Simulation summary

- InCuGeS₄ (I-4, #82), Pb_In, 1 in 5: DFT-PBE cell length a 5.696 Å, lattice constant c 10.21 Å, mean distance between the dopant and its 4 nearest neighbours 2.741 Å, ΔV/V (per-atom volumes) 2.198 %
- ZrO₂ (zirconium oxide) (C2/m, #12), Y_Zr (site 2 of 2), 25% Y: DFT-PBE cell length a 13.63 Å, cell parameter along the b axis 4.074 Å, lattice constant c 7.134 Å, mean distance between the dopant and its 6 nearest neighbours 2.279 Å, ΔV/V (per-atom volumes) 5.213 %
- ordered Cd₀.₂₅Zn₀.₇₅S₀.₇₅Te₀.₂₅ (P3m1, #156): DFT-r2SCAN cell length a 4.022 Å, lattice constant c 13.24 Å
- Mg-La-Al compound MgLa₆Al (P4/mmm, #123), Au_Mg, 1 in 4: DFT-PBEsol cell length a 4.913 Å, lattice constant c 9.918 Å, mean distance between the dopant and its 12 nearest neighbours 3.454 Å, ΔV/V (per-atom volumes) -1.383 %
- Mo, Cr_Mo, 1 in 32: DFT-PBE cell length a 3.153 Å, mean distance between the dopant and its 8 nearest neighbours 2.707 Å, ΔV/V (per-atom volumes) -0.739 %
- TaNbC2 (P3m1), V substituting for Ta, 1 in 9: DFT-PBEsol cell length a 3.017 Å, lattice constant c 5.696 Å, mean distance between the dopant and its 6 nearest neighbours 2.202 Å, ΔV/V (per-atom volumes) -0.986 %
- CsI (cesium iodide), (001) slab, about 8 Å thick: DFT-PBEsol cell length a 5.405 Å, average distance from each atom to its closest neighbor 3.750 Å, vertical distance between the top and bottom atoms 3.790 Å
- B1 LiH, Ni_Li, 6.25% Ni: DFT-r2SCAN (remark: doubtful) cell length a 3.953 Å, ΔV/V (per-atom volumes) -2.547 %
- ordered MoS₀.₅Se₁.₅ (P3m1, #156), I_S (site 2 of 2), 1 in 6: PBE+D3(BJ) cell length a 3.253 Å, lattice constant c 25.43 Å, mean distance between the dopant and its 3 nearest neighbours 2.775 Å, ΔV/V (per-atom volumes) 1.811 %
- NaSn5 (P-421m): DFT-PBEsol cell length a 6.313 Å, lattice constant c 8.718 Å; vs experimental value: a = 6.285, c = 8.794 Å
- BiYO₃ (bismuth yttrium oxide) (P3m1, #156): DFT-PBE cell length a 3.766 Å, lattice constant c 6.050 Å, volumetric mass density 7.728 g/cm³, average distance from each atom to its closest neighbor 2.331 Å, mean nearest-neighbour (NN) distance of yttrium for a coordination number of 7 2.395 Å
- Ni₂PAsS₂ (P2₁, #4): DFT-PBE cell length a 5.629 Å, cell parameter along the b axis 5.632 Å, lattice constant c 5.636 Å, volumetric mass density 5.342 g/cm³, average distance from each atom to its closest neighbor 2.262 Å, angle between the a and c axes of the conventional cell 90.20 deg